DFT results

hcp elemental magnesium (P = 2 GPa) was studied in r2SCAN meta-GGA, where its volume per atom equals 21.5 A^3/atom. Measurements on Mg (P63/mmc) at ambient pressure find a volume of 23.24 Å³/atom (diffraction).

Cs$_{3}$BrCl$_{2}$ [P$\bar{3}$m1] was studied in GGA-PBEsol, where its volume per atom equals 35.3 A^3/atom.

hcp zirconium (+2% (0001) biaxial strain) was studied in EAM (force field), where its volume per atom equals 23.9 A^3/atom. As measured, unstrained Zr (P63/mmc) has a volume of 23.28 Å³/atom (diffraction).

Within SCAN, Cu3Au-type Pt$_{3}$Sn (P = 3 GPa) is found to have a volume per atom of 15.6 A^3/atom. In the lab, Pt3Sn (Pm-3m) at ambient pressure shows a volume of 16.00 Å³/atom (diffraction).

Within DFT-LDA, cooperite (platinous sulfide) (+1.5% [001] uniaxial strain) is found to have a volume per atom of 18.0 A^3/atom. Measurements on unstrained PtS (P42/mmc) find a volume of 18.36 Å³/atom (diffraction).

HfNbC$_{2}$ [P4/mmm] was studied in r2SCAN meta-GGA, where its volume per atom equals 11.8 A^3/atom.

calcium carbodiimide [R$\bar{3}$m] (P = 5 GPa) was studied in r2SCAN meta-GGA, where its volume per atom equals 13.7 A^3/atom. As measured, CaCN2 (R-3m) at ambient pressure has a volume of 14.54 Å³/atom (diffraction).

Hf$_{3}$Ge [Pm$\bar{3}$n] was studied in GGA-PBEsol, where its volume per atom equals 19.4 A^3/atom.

fluorite-type tin(IV) oxide was studied in GGA-PBEsol, where its volume per atom equals 11.0 A^3/atom. In experiments on SnO2 (P42/mnm), the volume is 11.91 Å³/atom (diffraction).

IrPd [P4/mmm] was studied in PET-OMAD-S (machine-learned potential), where its volume per atom equals 14.2 A^3/atom.

SrGaSiH [P3m1] was studied in GGA-PBE, where its volume per atom equals 19.1 A^3/atom. Measurements on SrGaSiH (P3m1) find a volume of 19.00 Å³/atom (diffraction).

Sr4Se3O [Pm-3m] was studied in PET-OMAD-S (machine-learned potential), where its volume per atom equals 27.2 A^3/atom.